DFT results

Within BLYP, Ga₅InAu₂Sr₂ (C2, No. 5) is found to have a volume of 24.7 Å³/atom.
Within B3PW91, Ga₄PAsSb₂ (Amm2, No. 38) (pressurized to 1 GPa) is found to have a computed band gap of 1.10 eV.
Within PET-MAD-S 1.6 (machine-learned potential), In₂ScBN₄ (R3m, No. 160) is found to have a volume of 13.0 Å³/atom.
Within PET-OMAD-S (machine-learned potential), Pd₅Zr₃ (P4/mmm, No. 123) is found to have a shear modulus (Hill average) of 40.31 GPa, a Young's modulus (Hill average) of 110.9 GPa, an elastic constant C11 of 173.8 GPa, an elastic constant C12 of 154.2 GPa, an elastic constant C13 of 110.1 GPa and an elastic constant C33 of 245.0 GPa.
Within MS1, Pd₃CuSr₂P₄ (P4̄m2, No. 115) (ε_biax = +3% in the (001) plane, all other strains zero) (remark: doubtful) is found to have a density of states within about 0.2 eV of the Fermi level of 0.408 states/eV per atom.
Within r²SCAN, Ce₃GeN (Pm3̄m, No. 221) (remark: doubtful) is found to have a volume of 22.8 Å³/atom.
Within PET-OMat-S (machine-learned potential), CoRh₂Nb (P4/mmm, No. 123) is found to have an elastic constant C44 of 167.8 GPa, a Poisson's ratio (Hill average) of 0.257, a longitudinal speed of sound in a polycrystal of 6.211 km/s, a transverse speed of sound in a polycrystal of 3.550 km/s and an elastic Debye temperature of 487.5 K.
Within PBEsol, BaRh2Sn (Pmmn) is found to have a volume of 23.6 Å³/atom.
Within r²SCAN, Sn₄Ni₃ (C2/m, No. 12) (uniaxial strain ∥ [100]: -3.6%) is found to have a lattice constant a of 11.74 Å, a lattice constant b of 4.108 Å, a lattice constant c of 5.251 Å, a density of 8.847 g/cm³, a mean distance to the nearest neighbour of 2.573 Å and a shortest distance from Sn to its first shell of neighbours of 2.495 Å. Experiment gives Sn4Ni3 (C2/m) a = 12.214, b = 4.06, c = 5.219 Å (diffraction, on the paper's own axes). Experiment gives unstrained Sn4Ni3 (C2/m) a density of 8.65 g/cm³ (298 K).
Within r²SCAN, Ni3Te4 (C2/m) is found to have a density of 8.006 g/cm³, a mean distance to the nearest neighbour of 2.607 Å, a lattice constant a of 12.64 Å, a lattice constant b of 3.956 Å, a lattice constant c of 6.713 Å and a β of the conventional cell of 122.0 °.
CuAg (P4/mmm, No. 123) (uniaxial [100] strain of +2%, laterally clamped) was studied in EAM (force field), where its energy relative to the unstrained cell equals 4.511 meV/atom and its uniaxial stress, positive in tension equals 4.633 GPa.
GaAlSe2 (I4/mcm) (+1.5% biaxial strain in the (001) plane, other dimensions held) was studied in PET-MAD-S 1.6 (machine-learned potential), where its energy relative to the unstrained cell equals 2.130 meV/atom and its mean in-plane stress, positive in tension equals 0.913 GPa.
Within GW (G0W0@HSE06), ZrCdSi₂O₇ (C2, No. 5) (uniaxial strain ∥ [100]: -4.5%) is found to have a computed band gap of 6.53 eV.
PtSn₃S₂Se₆ (P2/m, No. 10) was studied in MACE-MPA-0+D3(BJ) (machine-learned potential), where its shear modulus (Hill average) equals 21.44 GPa, its Young's modulus (Hill average) equals 54.53 GPa and its Poisson's ratio (Hill average) equals 0.272.
Within revM06, Cu2ZnSnS4 (I-4) (-1.2% uniaxial strain along [110]) is found to have a computed smallest direct gap of 3.207 eV.
Within vdW-DF-cx, Ni₁₂Hf₂Si₇ (P3̄, No. 147) (remark: doubtful: it includes the strain energy of another functional's geometry) is found to have a formation energy of -0.65 eV/atom.
Within OFR2, Pd₃MoSi₅ (P3m1, No. 156) is found to have a density of states within about 0.2 eV of the Fermi level of 0.465 states/eV per atom.
Within PBEsol, PdCsO₆I (P312, No. 149) (remark: without LO-TO splitting) is found to have a highest zone-center phonon of 648 cm-1.
Within r²SCAN, CoMnGe (P6₃/mmc, No. 194) (uniaxial strain ∥ [112̄0]: -2.25%) is found to have a magnetic moment of 1.44 μB/atom. In experiments on unstrained CoMnGe (Ni2In type, P63/mmc), the saturation moment per atom is 0.92 μB.
Within HSE06, GaIn₄P₃As₂ (Imm2, No. 44) is found to have a computed band gap of 1.03 eV.
Within vdW-DF2, ZnTiF₆ (zinc hexafluorotitanate) (Fm3̄m, No. 225) (pressurized to 16 GPa) is found to have a computed band gap of 3.91 eV.
Within r²SCAN, Si₄Ge₃Sn (Pmm2, No. 25) (+3% (010) biaxial strain) (remark: without LO-TO splitting) is found to have a highest zone-center phonon of 391 cm-1.
SrAl₂O₄ (strontium aluminate) (P2₁, No. 4) (-1% (010) biaxial strain) was studied in PBEsol, where its computed band gap equals 4.23 eV. In the lab, unstrained SrAl2O4 (P21) shows a band gap of 6.5 eV.
V2S5 (Pmmn) was studied in vdW-DF-cx, where its computed band gap equals 0.47 eV.